DFT results

formula, space group, method, result, lab value
HgAl2S4, I-4, DFT (r2SCAN), volume per atom 22.8 A^3/atom, volume = 22.07 Å³/atom (diffraction)
NbCsF₆, No. 148, PBE0, calculated direct band gap 8.57 eV; density ρ 3.49 g cm⁻³; energy relative to competing phases -42 meV atom⁻¹, -
BiAsI4Cl2, P-1, r2SCAN+D4, volume per atom 37.9 A^3/atom, -
natisite-type TiLi₂GeO₅, -, DFT (r2SCAN), shear modulus μ 57 GPa; Young modulus 144 GPa, -
TaCuS₃, No. 62, DFT (PBE), volume per atom 20.3 A^3/atom, volume = 19.80 Å³/atom (diffraction)
NiMo₄SiB₂, No. 140, DFT (r2SCAN), volume per atom 11.9 A^3/atom, -
KBaAu2Sb2, P-3m1, r2SCAN+rVV10, K_0 40 GPa, -
Mo₆CuSe₈ Chevrel phase, -, DFT (r2SCAN), volume per atom 20.6 A^3/atom, -